DFT results

When a neutral Sr-on-Ca antisite (Sr_Ca) in orthorhombic SrCaAuSi3 (No. 69) (24-atom cell) is calculated with DFT-HSE06, the density of states within about 0.4 eV of the Fermi energy is 0.146 states/eV per atom.
We ran r2SCAN+D3(BJ)-ATM on tetragonal Cu8Si (No. 139) and found that its calculated band-gap energy is 0.00 eV.
When a neutral Ca-on-Bi antisite (Ca_Bi) in tetragonal CaIn2Bi (No. 123) (32-atom cell, from the pure elements) is calculated with r2SCAN+D3(BJ), the energy of formation is 0.16 eV.
We ran DFT-r2SCAN on the (100) surface plane of tetragonal MnGaGe (No. 139) (7.8 Å film) and found that its calculated band-gap energy is 0.00 eV.
When the neutral N interstitial (N_i) in orthorhombic LaY3Te4 (No. 65) (48-atom cell, from the pure elements) is calculated with PET-OMAD-S (machine-learned potential), the energy of formation is -1.82 eV.
When the (111) surface plane of cubic RhNi3 (No. 221) (4.1 Å film) is calculated with DFT-PBEsol, the density of states within about 0.2 eV of the Fermi energy is 1.613 states/eV per atom, the spin polarisation near the Fermi level is -60.77 %, the maximum site-projected spin moment is 0.909 Bohr magnetons, the E_MAE (easy axis > 0) is 0.160 meV/atom, the MCA energy per film area (positive: easy axis, negative: easy plane) is 0.936 mJ/m² and the local orbital moment on the most magnetic species is 0.052 Bohr magnetons.
When Zr substituting for Al (site 1 of 2) in SrAl4O7 (C2/c) (1 in 8) is calculated with r2SCAN+rVV10 (remark: doubtful: differences from other cells or methods may come from unequal k-meshes, smearings or other settings), the maximum site-projected spin moment is 0.266 Bohr magnetons.
We ran DFT-HSE06 on a neutral La-on-Sr antisite (La_Sr) in rhombohedral SrLaAsS (No. 160) (28-atom cell) and found that its calculated widest gap in the density of states around EF is 1.135 eV and its calculated gap between the highest occupied and lowest unoccupied levels is 0.000 eV.
We ran DFT-PBEsol on substitutional In on the Zn site (In_Zn) in orthorhombic SrCaZnPAs (No. 36) (1 in 6) and found that its substitution energy is 1.12 eV.
We ran DFT-HSE06 on orthorhombic K2PdSe2 (No. 36) and found that its G_VRH is 11.79 GPa, its Young's modulus (Voigt–Reuss–Hill average) is 31.20 GPa, its Voigt-Reuss-Hill Poisson ratio ν_VRH is 0.324, its longitudinal sound velocity vl (polycrystalline) is 3.347 km s⁻¹, its transverse wave speed cT in a polycrystalline solid is 1.709 km s⁻¹ and its θD from elastic constants is 187.3 K.
When a neutral Zn vacancy defect (Vac_Zn) (site 3 of 3) in tetragonal Ca2Zn4InGa3 (No. 115) (30-atom cell, from the pure elements) is calculated with DFT (LDA) (remark: doubtful: it includes the strain energy of another functional's geometry), the energy of formation is 0.77 eV.
When Cr substituting for In (site 1 of 2) in bixbyite In2O3 (Ia-3) (1 in 16) is calculated with r2SCAN+rVV10 (remark: doubtful: it includes the strain energy of another functional's geometry), the substitution energy is -1.11 eV.
When orthorhombic Mo10B5C (No. 22) (far pair) is calculated with r2SCAN+D3(BJ)-ATM, the density of states within about 0.4 eV of the Fermi energy is 0.521 states/eV per atom.
We ran DFT-PBEsol on the (110) surface plane of tetragonal ytterbium orthovanadate (No. 141) (9.9 Å film) (remark: doubtful) and found that its surface energy σ is 0.74 J m⁻².
We ran DFT-r2SCAN on Ga substituting for Zn in Cd2Zn2Se3Te (C2) (12.5% Ga) and found that its lattice constant a is 13.33 Å, its unit-cell parameter b is 6.060 Å, its lattice parameter c is 6.066 Å, its average distance from the dopant site to its 4 nearest neighbors is 2.583 Å and its change in cell volume per atom is 1.312 %.
When orthorhombic Sc3P2 (No. 62) is calculated with DFT-r2SCAN, the volume per atom is 18.9 Å³ per atom.
Experimentally, Hf5GaSb3 (P63/mcm) has a = 8.475, c = 5.719 Å (hexagonal). We ran DFT-r2SCAN on Hf5GaSb3 (P63/mcm) and found that its lattice constant a is 8.583 Å and its lattice parameter c is 5.760 Å.
When the (100) surface plane of tetragonal BaPdGe3 (No. 107) (9.1 Å film) is calculated with DFT-r2SCAN (remark: doubtful), the density of states within about 0.2 eV of the Fermi energy is 0.380 states/eV per atom.
When substitutional Zr on the Ca site (Zr_Ca) in monoclinic CaYSc2Se4 (No. 10) (1 in 4) is calculated with PET-MAD-S 1.6 (machine-learned potential), the substitution energy is 1.79 eV.
When trigonal tin(II) telluride (No. 164) is calculated with DFT-PBEsol, the density of states within about 0.4 eV of the Fermi energy is 0.248 states/eV per atom.
When monoclinic Co2Ru4Ni6Cu3 (No. 12) is calculated with DFT-PBEsol, the ΔHf is 0.07 eV per atom.
We ran DFT-r2SCAN on hexagonal SrPtZn (No. 189) and found that its volume per atom is 21.9 Å³ per atom.
Experimentally, undoped ZnTe (F-43m) has a band gap of 2.26 eV. When substitutional Mo on the Zn site (Mo_Zn) in zinc blende ZnTe (1 in 16) is calculated with DD-r2SCANH, the calculated widest gap in the density of states around EF is 1.663 eV and the calculated gap between the highest occupied and lowest unoccupied levels is 1.663 eV.
When the (110) surface of PdNi2Sn4 (C2/m) (11.6 Å film) is calculated with DFT-HSE06, the calculated band-gap energy is 0.00 eV.
When the (010) surface of Y3C (Immm) (5.0 Å film) is calculated with DFT-HSE06, the electron work function is 2.59 eV.
We ran DFT-PBEsol on the (10-10) surface plane of hexagonal Ru4Pt (No. 194) (4.7 Å film) and found that its density of states within about 0.2 eV of the Fermi energy is 1.311 states/eV per atom.
We ran DFT-r2SCAN on the (010) surface plane of monoclinic KAuCl2 (No. 12) (14.8 Å film) and found that its valence band maximum below the vacuum level is 6.15 eV.
When a sheet of GeSb2Te4 (Pbam) (2 layers) is calculated with rev-vdW-DF2, the cleaving energy is 0.41 J m⁻².
We ran rev-vdW-DF2 on the (100) surface of IrRh3 (I4/mmm) (3.8 Å film) and found that its electron work function is 5.44 eV.
We ran DFT-HSE06 on a neutral Se vacancy defect (Vac_Se) (site 6 of 7) in trigonal Cd4Zn4Se7Te (No. 156) (48-atom cell) and found that its calculated widest gap in the density of states around EF is 0.857 eV and its calculated gap between the highest occupied and lowest unoccupied levels is 0.857 eV.
We ran DFT-r2SCAN on CoIrRu16 (C2/m) and found that its mean Ir–neighbor distance (12 nearest neighbors) is 2.684 Å and its mean Co–neighbor distance (12 nearest neighbors) is 2.650 Å.
When triclinic Ga7PSb6 (No. 1) is calculated with DFT-HSE06, the calculated widest gap in the density of states around EF is 0.725 eV and the calculated gap between the highest occupied and lowest unoccupied levels is 0.725 eV.